Crystal & Symmetry & Case & Theory & Remark & Result & experiment \\
\hline
indium monosulfide (InS) & Pnnm, no. 58 & +1% biaxial strain parallel to (001) & GGA-PBEsol & - & volume 23 Å³ per atom & unstrained InS (Pnnm): volume 23.29 Å³/atom (diffraction) \\
Ca2Mg3Ag & R-3m & - & r²SCAN & - & phonon-limited resistivity at 300 K 9 μΩ cm & - \\
Cs6B2AsP3 & P1, no. 1 & - & GGA-PBEsol & doubtful & hole mass (harmonic mean over directions) 1.549 m_e & - \\
PtPd2 & Cmcm, no. 63 & uniaxially strained by -4.5% along [001] & HSE & without LO-TO splitting & highest zone-center phonon 215 cm⁻¹ & - \\
Rh2ZnGe & P4/mmm, no. 123 & - & r²SCAN & - & volume 14 Å³ per atom & - \\
wurtzite GaN & P63mc & - & PBEsol on HSE06 bands + SOC & - & electron mobility at 300 K (mean over directions) 1801 cm²/(V s); electron mobility at 300 K (in the basal plane) 1856 cm²/(V s); electron mobility at 300 K (along c) 1691 cm²/(V s); hole mobility at 300 K (mean over directions) 62.10 cm²/(V s); hole mobility at 300 K (in the basal plane) 66.60 cm²/(V s); hole mobility at 300 K (along c) 53.11 cm²/(V s) & electron mobility 0.1 m²/(V s) (wurtzite, 300 K), electron mobility 1000 cm²/(V s) (bulk), electron mobility 1000 cm²/(V s) (wurtzite), hole mobility 31 cm²/(V s) (295 K, Hall mobility), hole mobility 10 cm²/(V s), hole mobility 30 cm²/(V s) (wurtzite, 300 K) \\
BaZnCu & P-6m2, no. 187 & lattice fixed to that of BaAuCu & vdW-DF2 & - & density of states within about 0.2 eV of the Fermi level 0.734 states/eV per atom; mean Fermi velocity 4.844 10⁵ m/s & - \\
YCo2B2 & Fddd, no. 70 & - & SevenNet-l3i5 (machine-learned potential) & - & shear modulus (Hill average) 48.76 GPa; Young's modulus (Hill average) 133.1 GPa; Poisson's ratio (Hill average) 0.365; longitudinal speed of sound in a polycrystal 6.066 km/s; transverse speed of sound in a polycrystal 2.799 km/s; elastic Debye temperature 408.0 K & - \\